Calculated properties

Calculations on SrPd3CuAg (#194) with BEEF-vdW yield a volume of 19.8 Å³/atom. With SevenNet-l3i5 (machine-learned potential), we obtain for Y5Bi4Se (#87) a volume of 30.4 Å³/atom. Calculations on SrPdIn3Ga (Cm) with PET-OMat-S (machine-learned potential) yield a volume of 24.2 Å³/atom. With DFT-PBEsol, we obtain for Sc2Te3 (#70) a volume of 28.4 Å³/atom. When it is measured, the volume is 29.41 Å³/atom (298 K, diffraction). With HSEsol, we obtain for YSc2InC (#123) a volume of 19.9 Å³/atom. Calculations on Zr6Co6LiNi2 (#71) with DFT-PBEsol yield a volume of 14.7 Å³/atom. Calculations on HfTa3Pt4Si4 (#6) with DFT (r2SCAN) yield a volume of 15.3 Å³/atom. Calculations on PdAg2 (I4/mmm) with r²SCAN+SOC yield a volume of 16.4 Å³/atom. Calculations on Sr2AlGeBi (#11) with DFT-PBEsol yield a volume of 31.1 Å³/atom. Calculations on CoPdZn2 (#123) with DFT-PBEsol yield a volume of 12.4 Å³/atom. Calculations on Ti2VTa2C5 (#8) with DFT (r2SCAN) yield a volume of 10.3 Å³/atom. With rev-vdW-DF2, we obtain for ZrSn3S8 (P2/m) a volume of 23.0 Å³/atom. Calculations on Ti8Co6PdPt (#10) with EAM (force field) yield a volume of 14.8 Å³/atom. With rVV10, we obtain for Sb4Te3SeBr4 (#156) a volume of 33.1 Å³/atom. With DFT-PBEsol, we obtain for Lu8O8H7F (#160) a volume of 11.6 Å³/atom. Calculations on LiUN2 (#141) with DFT (r2SCAN) yield a volume of 13.3 Å³/atom. Experiment gives LiUN2 (I41/amd) a volume of 13.31 Å³/atom (diffraction). Calculations on SrLa2Ir6Si6 (#69) with PET-OMAD-S (machine-learned potential) yield a volume of 17.3 Å³/atom. Calculations on MgAg2Cu (#69) with hybrid DFT (HSE06) yield a volume of 16.5 Å³/atom. With PET-OMat-S (machine-learned potential), we obtain for PtCoNi2Si2 (#99) a volume of 12.2 Å³/atom. With r²SCAN+D3(BJ), we obtain for InSbS (#6) a volume of 30.8 Å³/atom. Calculations on Zr2Se (#63) with DFT (r2SCAN) yield a volume of 21.9 Å³/atom. Measurements on Zr2Se (Pnnm) find a volume of 19.91 Å³/atom (diffraction). With PET-MAD-S 1.6 (machine-learned potential), we obtain for Ta3Nb2Se4 (#8) a volume of 18.5 Å³/atom. With MACE-MPA-0 (machine-learned potential), we obtain for ordered LaZnSi0.5Ge0.5 (#20) a volume of 22.9 Å³/atom. Calculations on WRuCuNi (#47) with DFT-PBEsol yield a volume of 12.7 Å³/atom.